DFT results

| crystal | symmetry | case | functional | remark | result | experimental value |
|---|---|---|---|---|---|---|
| CuFeBi | P4/nmm | - | PBEsol+DMFT | - | largest paramagnetic-state d-shell local moment at long times 2.005 μB; largest instantaneous d-shell magnetic moment 2.415 μB | - |
| Au4NiCd | P4/mmm | - | PBEsol | - | formation enthalpy -0.04 eV atom⁻¹ | - |
| NiAuCu3In | P3m1 | - | PET-OMat-S (machine-learned potential) | without LO-TO splitting | highest-frequency Γ mode without LO–TO splitting 209 1/cm | - |
| lithium iodide | P63/mmc | - | vdW-DF-C09 | - | B_0 25 GPa | LiI (Fm-3m): bulk modulus = 19.2 GPa |
| AgCrTe2 | Cm | - | PBEsol | not the ground state | magnetization M 0.00 μB/atom | - |
| K2TaNbO6 | Imm2 | - | r2SCAN | - | formation enthalpy -2.89 eV atom⁻¹ | - |
| Sc4ZrAg | P4/mmm | biaxial ε_∥ = +0.8%, (001) plane | PBEsol | - | N(E) within ~0.2 eV of E_F 1.469 states/eV per atom; strain energy 0.574 meV per atom; mean in-plane stress (negative in compression) 0.610 GPa | - |
| ordered In0.5Al0.5As | P3m1 | - | HSE06 | - | mass density 4.725 g cm⁻³; mean NN distance 2.525 angstrom; a-axis length 4.156 angstrom; c-axis lattice parameter 20.56 angstrom; average distance from the In site to its 4 nearest neighbors 2.603 angstrom | - |
| Pb3SeTe2 | C2/c | - | MACE-MPA-0 (machine-learned potential) | - | formation enthalpy -0.47 eV atom⁻¹ | - |
| ordered Cd0.5Mg0.5O | Cmc21 | - | TPSSh | - | computed E_g (direct) 1.456 eV | - |
| Y5ScNi2Zn4 | C2/m | biaxial ε_∥ = +2%, (001) plane | HSE12s | - | N(E) within ~0.4 eV of E_F 0.555 states/eV per atom; strain energy 6.371 meV per atom; mean in-plane stress (negative in compression) 2.416 GPa | - |
| CdGa2O4 | R3m | - | PBEsol | - | second-order elastic constant C33 282.9 GPa; second-order elastic constant C44 44.42 GPa; ν_VRH 0.359; longitudinal wave velocity of the polycrystalline aggregate 6.034 km/s; speed of sound (shear waves, polycrystal) 2.830 km/s; elastic-constant Debye temperature T_D 420.8 K | - |
| Ca2CoO3 | Immm | - | PBEsol | - | volume 11.9 A^3/atom | Ca2CoO3 (Cm): volume = 19.71 Å³/atom (diffraction) |
| PbBi2O6 | P-31m | - | PET-OMat-S (machine-learned potential) | - | volume 16.8 A^3/atom | - |
| Ba2LaNbO6 | C2/m | strained +3% in shear between [010] and [100] | r2SCAN | doubtful | average electron effective mass 0.83 m_e | - |
| WRhNi2 | I4/mmm | biaxial ε_∥ = -1.5%, (100) plane | HSE06 | doubtful: the average over energy may be far from the value at the Fermi level itself, and can even change the other way | N(E) within ~0.2 eV of E_F 0.463 states/eV per atom | - |
| HfMo4N4 | I4/m | - | PBEsol | - | formation enthalpy -0.68 eV atom⁻¹ | - |
| Ag2ZnSiS4 | I-4 | biaxial ε_∥ = -1.5%, (001) plane | SevenNet-l3i5 (machine-learned potential) | - | volume 21.2 A^3/atom | - |
| ordered Mg0.75Cd0.25O | Cmmm | - | r2SCAN | - | average electron effective mass 0.31 m_e | - |
| Au4AgGa | Cmmm | in the unit cell of Au4CuGa | r2SCAN | - | computed electronic band gap 0.00 eV | - |
| ordered LaP0.8Sb0.2 | Immm | - | r2SCAN | - | formation enthalpy -1.74 eV atom⁻¹ | - |
| Ti2Au2AlTl | P-4m2 | - | r2SCAN | - | second-order elastic constant C13 97.93 GPa; second-order elastic constant C33 166.0 GPa; second-order elastic constant C44 57.44 GPa; ν_VRH 0.326; longitudinal wave velocity of the polycrystalline aggregate 4.296 km/s; speed of sound (shear waves, polycrystal) 2.184 km/s | - |
| TiVCr2N4 | Pmmm | at 6 GPa | PBEsol | - | N(E) within ~0.2 eV of E_F 0.501 states/eV per atom; spin polarization near the Fermi level -9.23 %; max. atomic spin moment m_s 2.173 μB | - |
| Mg2CdCl6 | C2/m | - | rev-vdW-DF2 | - | m_h* (harmonic average over directions) 2.524 m_e | - |